crystal  space group  system  method  computed band gap [eV]  experiment
cubic strontium hafnium oxide  -  -  vdW-DF-cx  3.69  band gap = 6.1 eV (cubic perovskite)
VSnSe4  P-3m1  +1% uniaxial strain along [11-20]  PBE+D3(BJ)  0.00  -
ordered Ta0.5Nb0.5Ru  I4/mmm, #139  at 5 GPa  LDA  0.00  -
Ti3Zn  Pmm2  -0.75% biaxial strain in the (001) plane  PBE  0.00  -
ordered Pt3Sb0.5P0.5  I4mm, #107  -  LDA  0.00  -
InAlO3  R-3c  on the lattice of YAlO3  HSE06@PBE  3.47  -
BST 50/50  Pm, #6  at 6 GPa  GW (G0W0@PBE)  3.49  Ba0.5Sr0.5TiO3 (alloy, Pm-3m): optical gap = 3.96 eV (film)
SnF2Br2  Cmmm, #65  +2.4% biaxial strain parallel to (010), zero out-of-plane strain  HSE06  2.64  -
CdZnTe2  P3m1  +1.5% uniaxial strain along [11-20], other dimensions held  PBE  0.57  -
In2AlN3  P-3m1  -1.2% uniaxial strain along [11-20]  PBE  0.87  -
Ru2NbVN4  Cm, #8  +2.4% (001) biaxial strain  RPBE  0.00  -
ordered LiCl0.75Br0.25  R-3m, #166  at 8 GPa  HSE06  6.80  -
NaTaSO2  P4/mmm  +2% biaxial strain in the (110) plane  r²SCAN  1.61  -
ZrO2  Pca21  -  HSE06@PBE  5.90  ZrO2 (phase not stated): band gap = 5.8 eV (indirect)
In2Ga5P7  R3m, #160  -  PBEsol  0.94  -
beta-sodium acid sulfate  -  -  PBE0@PBE  8.55  -
CdZnHg2Te4  P-42m, #111  uniaxially strained by +3% along [001]  PBEsol  0.00  -
GeSi5C6  P3m1, #156  cell parameters taken from SnSi5C6  PBE0@PBE  3.28  -
Ti2TaRu3  Cmmm  -  PBEsol  0.00  -
Fe5Pd4Pt  P4/mmm, #123  -  LDA  0.00  -
LiTaN2  R-3m  -  WC  1.30  -
InGe2SbS5  -  two-dimensional crystal  HSE06@PBE  1.17  -
AgTlI2  I4/mcm, #140  -  HSE06@PBE  1.83  -
ordered Al0.5In0.5N  P-4m2, #115  -  GW (G0W0@PBE)  1.87  Al0.5In0.5N (alloy, wurtzite, P63mc): optical gap = 2.56 eV (film, sputtered on sapphire, degenerate n-type 10^20-10^21 cm-3, Burstein-Moss shifted)
CsBe2BO3F2  R32  -  HSE06@PBE  7.92  optical gap = 8.23 eV (UV absorption edge)
Hg3STe2  I-4m2  -  PBE  0.00  -
SnSi2  I-4m2  -1.6% biaxial strain in the (110) plane  HSE06  0.72  -
AgCuCr2Se4  Cm  +1% biaxial strain in the (001) plane  PBE  0.18  -
InAl3B2N6  Cm  -  PBE0@PBE  3.06  -
Zn3S2Se  I-4m2, #119  -1.5% (001) biaxial strain  LDA  1.68  -
PtNi3  C2/m  no spin  r²SCAN  0.00  -
GaAlO3  Cm, #8  uniaxially strained by +2% along [001]  HSE06@PBE  4.88  GaAlO3 (alloy, R-3c): band gap = 6.45 eV (film, XPS energy-loss onset)